Computed values

crystal  symmetry  observed  theory  remark  result
Mn(SCN)2  C2/m  -  r2SCAN+rVV10 and HSE06  -  high-frequency dielectric constant 3.71; ε_ionic 3.99; real part of the refractive index 1.93; optical birefringence 0.571; reflectance R (hν < E_g) 0.100; electronic polarisability 13.8 Å³ per formula unit
orthorhombic BaO3  Aea2, #41  -  r²SCAN  -  high-frequency dielectric constant 2.98; ε_ionic 7.28; real part of the refractive index 1.73; optical birefringence 0.094; reflectance R (hν < E_g) 0.071; electronic polarisability 6.36 Å³ per formula unit
orthorhombic Sr4MnTiO8  Cmmm, #65  -  r2SCAN+U and HSE06  -  high-frequency dielectric constant 4.51; ε_ionic 20.4; real part of the refractive index 2.12; optical birefringence 0.038; reflectance R (hν < E_g) 0.130; electronic polarisability 23.8 Å³ per formula unit
10H-zinc(II) sulfide  P63mc, #186  ZnS (F-43m): refractive index = 2.37 (at 589 nm); ZnS (sphalerite, F-43m): electronic permittivity = 5.2; ZnS (wurtzite, P63mc): size of the birefringence = 0.004 (single crystal, at 1400 nm)  r²SCAN  -  high-frequency dielectric constant 5.42; ε_ionic 3.09; real part of the refractive index 2.33; optical birefringence 0.004; reflectance R (hν < E_g) 0.159; electronic polarisability 5.57 Å³ per formula unit
monoclinic Bi2TeO6  P21/c, #14  -  r²SCAN  -  high-frequency dielectric constant 4.17; ε_ionic 9.97; real part of the refractive index 2.04; optical birefringence 0.115; reflectance R (hν < E_g) 0.117; electronic polarisability 17.9 Å³ per formula unit
rhombohedral Zn3ScGaO6  R3m, #160  -  HSE06  -  high-frequency dielectric constant 3.71; real part of the refractive index 1.93; optical birefringence 0.014; reflectance R (hν < E_g) 0.100; electronic polarisability 14.3 Å³ per formula unit
half-Heusler titanium nickel stannide  -  -  HSE06  -  high-frequency dielectric constant 20.7; real part of the refractive index 4.55; optical birefringence 0.000; reflectance R (hν < E_g) 0.409; electronic polarisability 10.7 Å³ per formula unit
monoclinic Y5W2O12  C2/m, #12  -  r2SCAN+U and HSE06  has imaginary modes  high-frequency dielectric constant 4.42; real part of the refractive index 2.10; optical birefringence 0.341; reflectance R (hν < E_g) 0.126; electronic polarisability 32.0 Å³ per formula unit; frequency of the highest polar LO mode 839 cm^-1
cubic Mg3HgS4  P-43m, #215  -  HSE06  -  high-frequency dielectric constant 4.48; real part of the refractive index 2.12; optical birefringence 0.000; reflectance R (hν < E_g) 0.128; electronic polarisability 24.0 Å³ per formula unit
trigonal BiHfSbO6  P-31c, #163  -  r²SCAN  -  high-frequency dielectric constant 4.74; ε_ionic 29.8; real part of the refractive index 2.18; optical birefringence 0.069; reflectance R (hν < E_g) 0.137; electronic polarisability 16.5 Å³ per formula unit
chalcopyrite AgGaSe2  I-42d  electronic permittivity = 6.8 (298 K), refractive index = 2.57 (chalcopyrite), size of the birefringence = 0.033 (single crystal, negative (ne < no))  r2SCAN and r2SCAN+rVV10  -  high-frequency dielectric constant 7.75; ε_ionic 2.69; real part of the refractive index 2.78; optical birefringence 0.030; reflectance R (hν < E_g) 0.222; electronic polarisability 16.2 Å³ per formula unit
rhombohedral Ba3Rh(BO3)3  R-3, #148  -  r²SCAN  -  high-frequency dielectric constant 3.79; ε_ionic 6.59; real part of the refractive index 1.95; optical birefringence 0.136; reflectance R (hν < E_g) 0.103; electronic polarisability 24.3 Å³ per formula unit
AgIn5Te8  P-42m  -  r2SCAN and r2SCAN+rVV10  -  high-frequency dielectric constant 9.36; ε_ionic 3.14; real part of the refractive index 3.06; optical birefringence 0.008; reflectance R (hν < E_g) 0.257; electronic polarisability 85.9 Å³ per formula unit
cubic Cs2NaTbCl6  Fm-3m, #225  -  r2SCAN and r2SCAN+rVV10  -  high-frequency dielectric constant 2.70; ε_ionic 4.79; real part of the refractive index 1.64; optical birefringence 0.000; reflectance R (hν < E_g) 0.059; electronic polarisability 26.2 Å³ per formula unit
C16H20CuN4O6  P-1  -  HSE06  -  high-frequency dielectric constant 2.77; real part of the refractive index 1.66; optical birefringence 0.314; reflectance R (hν < E_g) 0.062; electronic polarisability 37.0 Å³ per formula unit
rhombohedral molybdenum sesquioxide (Mo2O3)  R-3c, #167  -  HSE06  -  high-frequency dielectric constant 6.89; real part of the refractive index 2.62; optical birefringence 0.014; reflectance R (hν < E_g) 0.201; electronic polarisability 9.52 Å³ per formula unit
cubic lithium zinc antimonide  -  -  HSE06  -  high-frequency dielectric constant 11.7; real part of the refractive index 3.42; optical birefringence 0.000; reflectance R (hν < E_g) 0.300; electronic polarisability 11.9 Å³ per formula unit
cubic Rb3FeF6  Fm-3m, #225  -  r2SCAN+U and HSE06  has imaginary modes  high-frequency dielectric constant 2.07; real part of the refractive index 1.44; optical birefringence 0.000; reflectance R (hν < E_g) 0.032; electronic polarisability 11.8 Å³ per formula unit; frequency of the highest polar LO mode 544 cm^-1
monoclinic MnSb4S7  C2/m, #12  -  r2SCAN+rVV10 and PBEsol+U  has imaginary modes  high-frequency dielectric constant 15.0; real part of the refractive index 3.87; optical birefringence 1.220; reflectance R (hν < E_g) 0.348; electronic polarisability 55.7 Å³ per formula unit; frequency of the highest polar LO mode 331 cm^-1
orthorhombic MoCr2Si6  C222, #21  -  r²SCAN  -  high-frequency dielectric constant 27.0; ε_ionic 28.1; real part of the refractive index 5.20; optical birefringence 0.428; reflectance R (hν < E_g) 0.459; electronic polarisability 23.5 Å³ per formula unit
monoclinic Na3Nd(BO3)2  P21/c, #14  -  HSE06  -  high-frequency dielectric constant 2.65; real part of the refractive index 1.63; optical birefringence 0.043; reflectance R (hν < E_g) 0.057; electronic polarisability 12.5 Å³ per formula unit
Ruddlesden-Popper Sr3Fe2O6  I4/mmm, #139  -  PBEsol+U  -  high-frequency dielectric constant 5.44; ε_ionic 14.2; real part of the refractive index 2.33; optical birefringence 0.307; reflectance R (hν < E_g) 0.160; electronic polarisability 21.3 Å³ per formula unit
triclinic LaCoN3  P-1, #2  -  HSE06  -  high-frequency dielectric constant 7.77; real part of the refractive index 2.79; optical birefringence 1.229; reflectance R (hν < E_g) 0.223; electronic polarisability 12.8 Å³ per formula unit
monoclinic Tm2CuB4O10  P21/c, #14  -  HSE06  -  high-frequency dielectric constant 3.45; real part of the refractive index 1.86; optical birefringence 0.053; reflectance R (hν < E_g) 0.090; electronic polarisability 16.1 Å³ per formula unit